In<sub>3</sub>ScC<sub>3</sub> (P6<sub>3</sub>/mmc), on the lattice of ScGa3C3
functional: r2SCAN meta-GGA
nearest-neighbor distance averaged over all atoms: 2.104 Å
mean first-shell distance at the In site: 2.097 Å

Co<sub>4</sub>IrZr (F-43m), +1.5% uniaxial strain along [001], other dimensions held
functional: BLYP
calculated E<sub>g</sub>: 0.0 eV

ZrSc<sub>2</sub>Ca<sub>3</sub>O<sub>9</sub> (P-3m1)
functional: TM
remark: doubtful: it includes the strain energy of another functional's geometry
formation energy: -2.9 eV per atom

In<sub>2</sub>O (P-3m1)
functional: SCAN+rVV10
mean density of states in a window of roughly ±0.2 eV centred on E<sub>F</sub>: 0.180 states/eV per atom
average Fermi velocity: 7.030 10⁵ m/s

beta-acetonitrile (C<sub>2</sub>H<sub>3</sub>N)
functional: rVV10
V/N: 9 Å3/atom
experiment: volume = 10.74 Å³/atom (206 K, diffraction)

Lu2CN2O2 (P63/mmc)
functional: r2SCAN meta-GGA
formation energy: -2.4 eV per atom

Au<sub>4</sub>Sc<sub>3</sub> (I4/mmm)
functional: MACE-MPA-0 (machine-learned potential)
V/N: 20 Å3/atom

SnMgPb<sub>2</sub>S<sub>4</sub> (Pmm2)
functional: DFT-LDA
V/N: 23 Å3/atom